Calculated properties

Crystal, Space group, Case, Functional, Result, measured
hexagonal Nb2SiC, P6_3/mmc, -1% (0001) biaxial strain, r2SCAN, a-axis length 3.195 Å; c lattice constant 12.45 Å; mass density 6.815 g/cm^3; avg. NN distance rNN 2.317 Å; shortest Si nearest-neighbour distance 2.651 Å; maximum first-shell Si–neighbour separation r_max 2.651 Å, -
orthorhombic Nb8Mo6FeNi, Fmmm, at 9 GPa, r2SCAN, a-axis length 6.338 Å; b 8.869 Å; c lattice constant 17.67 Å; mass density 9.583 g/cm^3; avg. NN distance rNN 2.678 Å; shortest Ni nearest-neighbour distance 2.684 Å, -
monoclinic MoP2, C2/m, uniaxial strain ∥ [001]: -2.4%, r2SCAN, a-axis length 8.489 Å; b 3.192 Å; c lattice constant 7.310 Å; mass density 6.027 g/cm^3; avg. NN distance rNN 2.383 Å; shortest Mo nearest-neighbour distance 2.436 Å, "MoP2 (C2/m): c = 7.472 Å (X-ray diffraction, on the paper's own axes)"
orthorhombic Fe4PtNi, Cmmm, +1.6% (001) biaxial strain, PBEsol, a-axis length 3.609 Å; b 11.41 Å; c lattice constant 3.476 Å; mass density 11.07 g/cm^3; avg. NN distance rNN 2.505 Å; shortest Ni nearest-neighbour distance 2.505 Å, -
rhombohedral Hf5C4O, R-3m, -, r2SCAN, a-axis length 3.282 Å; c lattice constant 39.93 Å; mass density 12.79 g/cm^3; avg. NN distance rNN 2.271 Å; shortest Hf nearest-neighbour distance 2.214 Å; maximum first-shell Hf–neighbour separation r_max 2.383 Å, -
rhombohedral As8Te3, R-3m, -, r2SCAN+D3(BJ), a-axis length 3.883 Å; c lattice constant 61.02 Å; mass density 6.142 g/cm^3; avg. NN distance rNN 2.676 Å; shortest Te nearest-neighbour distance 2.780 Å; maximum first-shell Te–neighbour separation r_max 2.945 Å, -
ZrTeHI, R3m, -, r2SCAN+D3(BJ), a-axis length 3.765 Å; c lattice constant 22.42 Å; mass density 6.276 g/cm^3; avg. NN distance rNN 2.557 Å, -
6R-TaS2, -, uniaxial strain ∥ [1-100]: -0.8%, r2SCAN+D3(BJ), a-axis length 3.323 Å; c lattice constant 35.75 Å; mass density 7.104 g/cm^3; avg. NN distance rNN 2.458 Å; shortest Ta nearest-neighbour distance 2.454 Å; maximum first-shell Ta–neighbour separation r_max 2.472 Å, "unstrained TaS2 (6R, R3m): a = 3.34 Å; unstrained TaS2 (hexagonal, P63/mmc): density 6.86 g/cm³"
monoclinic Cu4Cd2Ge2SeSTe6, Cm, +1.5% (001) biaxial strain, PBEsol, a-axis length 11.75 Å; b 8.613 Å; c lattice constant 8.368 Å; mass density 5.888 g/cm^3; avg. NN distance rNN 2.465 Å; shortest Se nearest-neighbour distance 2.409 Å, -
tetragonal HfZrCo2Ni2Zn2, P-4m2, -, PBEsol, a-axis length 4.278 Å; c lattice constant 5.813 Å; mass density 9.924 g/cm^3; avg. NN distance rNN 2.583 Å, -
orthorhombic Ti3MoCo2Si3, Amm2, +2% (001) biaxial strain, r2SCAN, a-axis length 3.515 Å; b 10.98 Å; c lattice constant 6.450 Å; mass density 5.892 g/cm^3; avg. NN distance rNN 2.432 Å; shortest Co nearest-neighbour distance 2.312 Å, -
orthorhombic SiCl2F3I, Cmce, at 0.5 GPa, r2SCAN+D3(BJ), a-axis length 6.386 Å; b 8.234 Å; c lattice constant 23.07 Å; mass density 3.098 g/cm^3; avg. NN distance rNN 1.958 Å; shortest Cl nearest-neighbour distance 2.489 Å, -